Calculated properties

[HISS+SOC] orthorhombic magnesium cadmium zinc sulfide (MgCdZnS3) (space group Imm2, orthorhombic): calculated lowest direct band-gap energy E_dir = 3.558 eV
[DFT (PBEsol)] tetragonal PtCd2In intermetallic (space group P4/mmm, tetragonal): wavenumber of the lowest-lying optical phonon at the Brillouin zone centre (negative if imaginary) = 63.22 cm-1, phonon-limited in-plane resistivity ρ_ab at 300 K = 9.673 μΩ cm, phonon-limited resistivity along the c axis at 300 K = 10.40 μΩ cm, electron-phonon mass enhancement parameter λ = 0.434, mean free path of electrons at 300 K = 10.55 nm
[SevenNet-l3i5 (machine-learned potential)] orthorhombic TiAu5 intermetallic (space group Cmmm, orthorhombic) (remark: doubtful: it relaxed to a cell whose proportions differ from the given one's by over 8%): formation energy from the elements = -0.21 eV per atom
[DFT (PBEsol)] Mg4Cd3O7 (space group I4/mmm): wavenumber of the lowest-lying optical phonon at the Brillouin zone centre (negative if imaginary) = 59.36 cm-1, mean κ_lat (T = 300 K) = 5.032 W/m-K, phonon thermal conductivity perpendicular to the c-axis at 300 K = 5.769 W/m-K, isotropic average of the lattice thermal conductivity tensor at 300 K in the absence of isotopic disorder = 5.074 W/m-K
[rev-vdW-DF2] orthorhombic Ca2MgPAs (space group Cmc2_1, orthorhombic): calculated lowest direct band-gap energy E_dir = 1.513 eV
[PET-OMAD-S+D3(BJ) (machine-learned potential)] C40 chromium disilicide, ε_[0001] = -2.4%, uniaxial: mean κ_lat (T = 300 K) = 30.59 W/m-K, phonon thermal conductivity perpendicular to the c-axis at 300 K = 27.80 W/m-K, lattice thermal conductivity parallel to c (300 K) = 36.15 W/m-K, isotropic average of the lattice thermal conductivity tensor at 300 K in the absence of isotopic disorder = 31.93 W/m-K [lab value: unstrained CrSi2 (P6222): thermal conductivity = 6.28 W/(m K), thermal conductivity = 10.5 W/(m K) (single crystal, in the basal plane, 300 K, less the electrons' part), thermal conductivity = 14.5 W/(m K) (single crystal, along c, 300 K, less the electrons' part)]
[mBEEF] monoclinic Ba4ClF7 (space group Pm, monoclinic): calculated lowest direct band-gap energy E_dir = 6.898 eV
[MACE-MPA-0 (machine-learned potential)] orthorhombic V2Al3Zn3 intermetallic (space group C222, orthorhombic): arithmetic mean of the Voigt and Reuss shear moduli = 49.66 GPa, E_Hill = 130.0 GPa, maximum zone-centre phonon frequency ω_max of the modelled cell = 319.4 cm-1, Voigt-Reuss-Hill Poisson ratio ν_VRH = 0.309, aggregate compressional wave velocity V_P = 5.704 km/s, transverse wave speed c_T in a polycrystalline solid = 2.997 km/s
[DFT (PBEsol)] rhombohedral manganese silver oxide (Mn3Ag3O4) (space group R-3m, rhombohedral) (remark: not the ground state): formation energy from the elements = -0.33 eV per atom
[DFT (PBEsol)] orthorhombic Mg3Hf2ZrIr3Al3 (space group Imm2, orthorhombic) (remark: doubtful): hole effective mass (harmonic mean over directions) = 0.625 m_e
[DFT (PBEsol)] tetragonal CoNi2Ga3 intermetallic (space group P4/mmm, tetragonal), at 6 GPa: average volume per atom = 11.4 Å3/atom
[r2SCAN meta-GGA] NaBa2CsCl6 (space group R3): average volume per atom = 36.9 Å3/atom
[rVV10] monoclinic RhBr3 (rhodium(III) bromide) (space group C2/m, monoclinic), at 2 GPa: calculated lowest direct band-gap energy E_dir = 1.018 eV
[HSE06 hybrid DFT] monoclinic magnesium niobium oxide (Mg3Nb2O8) (space group C2/m, monoclinic), ε_[001] = -4.5%, uniaxial: length of lattice vector a = 10.51 Å, length of lattice vector b = 6.163 Å, c = 4.946 Å, mass density = 4.288 g/cm³, avg. NN distance r_NN = 1.888 Å, d_min(Nb–first shell) = 1.820 Å
[r2SCAN meta-GGA] monoclinic rhodium indium oxide (RhInO4) (space group P2_1/c, monoclinic): average volume per atom = 11.6 Å3/atom
[PBEsol0] rhombohedral Ga5N3As2 (space group R3m, rhombohedral): average volume per atom = 15.0 Å3/atom